Compound	Symmetry	Case	Method	Remark	Result	measured
TaNbO5	Cm	(0 1 0) surface plane, 3.8 Å film	AM05	-	calculated smallest direct gap 2.742 eV	-
ZrTiSi2	Pmn21	(100) surface, 7.4 Å film	SevenNet-l3i5 (machine-learned potential)	-	surface energy 1.81 J/m²	-
GeSi11	Cm	neutral interstitial Si, 36-atom cell	PBEsol	-	largest shift of a host atom 0.098 Å	-
ordered Bi2S1.5Se1.5	C2/m	atomically thin sheet, 2 layers	PBE+D3(BJ)	-	calculated smallest direct gap 0.539 eV	-
TiNbO4	-	(010)-oriented slab, about 10 Å thick ({110} on the underlying tetragonal axes)	r²SCAN	-	density of states within about 0.2 eV of the Fermi level 0.598 states/eV per atom	-
calcium fluoride (CaF2)	Fm-3m	(1 1 1) surface plane, 15.7 Å film	r2SCAN+D4	-	electron affinity 0.86 eV	-
Zn3F2Br4	I4/mmm	-	PET-MAD-S 1.6 (machine-learned potential)	-	elastic constant C44 8.84 GPa; highest zone-centre vibration of the computed cell 533.5 cm⁻¹; Poisson's ratio (Hill average) 0.335; longitudinal speed of sound in a polycrystal 3.712 km/s; transverse speed of sound in a polycrystal 1.851 km/s; elastic Debye temperature 213.8 K	-
A-type Lu2O3	P-3m1	-	r²SCAN	-	calculated band gap 4.58 eV	Lu2O3 (Ia-3): band gap 5.5 eV (optical edge)
ordered W0.5Mo0.5N	P3m1	substitutional Sn impurity at the W site (site 2 of 2), 25% Sn	LDA	-	density of states within about 0.4 eV of the Fermi level 0.315 states/eV per atom	-
LiNbO3-type lithium tantalate	-	(11-20) surface plane, 5.1 Å film	PBE0@PBE	-	calculated band gap 6.40 eV	bulk LiTaO3 (R3c): band gap 4.8 eV
MoSTe	Cm	-	PBE+D3(BJ)	-	lattice constant a 13.47 Å; lattice constant b 3.326 Å; lattice constant c 9.895 Å	-
ordered CsPbBr1.5Cl1.5	Fmmm	-	PBEsol	-	formation energy -1.48 eV per atom	-
MnCoSi	Pnma	(010) surface, 7.1 Å film	LDA	-	work function 5.02 eV	-
Cs2Mn3S4	Ibam	substitutional Fe impurity at the Mn site (site 1 of 2), 16.7% Fe	optB88-vdW	not the ground state; doubtful: the moment doesn't fit the electron count, so bands are partly filled on this k-mesh	net spin moment of the cell 28.53 μB; largest spin moment on one atom 4.542 μB	-
Ge2Sb2S5	P-3m1	-	rev-vdW-DF2	-	lattice constant a 3.873 Å; lattice constant c 15.49 Å; density 4.531 g/cm³; mean distance to the nearest neighbour 2.691 Å; mean spacing of the layers 15.49 Å	-
Fe2P-type barium chloride	-	-	r²SCAN	-	calculated band gap 5.09 eV	-
ScAg2	I4/mmm	(001) surface, 17.9 Å film	LDA	doubtful: it includes the strain energy of another functional's geometry	surface energy 1.81 J/m²	-
monoclinic cobalt diantimonide	-	-	PET-OMat-S (machine-learned potential)	-	formation energy -0.16 eV per atom	formation enthalpy -54 kJ/mol (298 K)
ordered WS1.5Te0.5	Pmc2_1	atomically thin sheet, 2 layers	LDA+SOC	doubtful	electron affinity 3.68 eV	-
hexagonal close-packed metallic lead	-	(0001) surface plane, 17.5 Å film	PBEsol	-	calculated band gap 0.00 eV	bulk Pb (phase not stated): band gap 0 eV (a metal, no gap)
TiGe2O6	C2	(001) surface, 5.8 Å film	PBEsol	-	surface energy 1.42 J/m²	-
MnCoPd2	Pmmm	(1 1 0) surface plane, 6.7 Å film	PBE	-	net magnetic moment 1.65 μB per atom	-
KLaZr2O6	P4/mmm	-	r2SCAN+D3(BJ)-ATM	-	volume 14.0 Å³ per atom	-
lead(II) telluride (PbTe)	Fm-3m	(1 1 0) surface plane, 13.5 Å film	HSE06	-	calculated smallest direct gap 1.202 eV	bulk PbTe (rocksalt, Fm-3m): smallest direct gap 0.32 eV (300 K, direct)
aluminum arsenide (AlAs)	I-4m2	neutral As monovacancy, under +1.5% of biaxial strain in the (001) plane, 32-atom cell, As-rich	LDA	doubtful: it includes the strain energy of another functional's geometry	formation energy 4.64 eV	-
W2B	I4/mcm	neutral B vacancy, 24-atom cell	r²SCAN	-	density of states within about 0.4 eV of the Fermi level 0.495 states/eV per atom	-
α-quartz silicon dioxide	-	(0001) surface plane, 9.1 Å film	PBE	doubtful: it includes the strain energy of another functional's geometry	surface energy 2.22 J/m²	SiO2 (quartz, P3121): mean surface energy 0.78 J/m² (powder)
hafnium germanate (HfGeO4)	C2/c	-	r²SCAN	-	lattice constant a 6.855 Å; lattice constant b 10.48 Å; lattice constant c 4.847 Å	-
HfNbTi2O8	Pmmm	-	LDA	-	density of states within about 0.4 eV of the Fermi level 0.401 states/eV per atom	-
PdNiGe2	P2_1/m	(0 1 0) surface plane, 7.1 Å film	PBE	-	density of states within about 0.2 eV of the Fermi level 0.495 states/eV per atom	-
ZrSnS4	P-3m1	V substituting for Zr, 1 in 4	rVV10	-	net spin moment of the cell 1 μB; largest spin moment on one atom 0.998 μB	-
Nb2CO2Se	P2_1	(1 0 0) surface plane, 10.9 Å film	PBEsol	-	surface energy 0.49 J/m²	-